Computed values

| Formula | Theory | Computed band gap [eV] | experiment |
|---|---|---|---|
| perovskite calcium stannate | DFT (PBEsol) | 2.59 | band gap = 4.4 eV (powder, diffuse reflectance) |